With r²SCAN, we obtain for VNb2CN2 (P3m1) (on the lattice of TiNb2CN2) a mean nearest-neighbour distance of 2.160 angstrom and an average distance from the V site to its 6 nearest neighbors of 2.145 angstrom.
Calculations on scandium aluminate (C2/m) with rigid-ion Morse (force field) yield a volume of 10.9 Å³/atom. As measured, ScAlO3 (Pnma) has a volume of 9.30 Å³/atom (diffraction).
Calculations on InGaAl₂Sb₄ (P1) (P1 site ordering, fraction of unlike pairs = 54%) with PET-OMAD-S+D3(BJ) (machine-learned potential) yield a bulk modulus K of 52 GPa.
With GGA-PBEsol, we obtain for Fe2Pd3Ag3 (P4mm) a magnetic moment per atom of 0.96 Bohr magnetons per atom.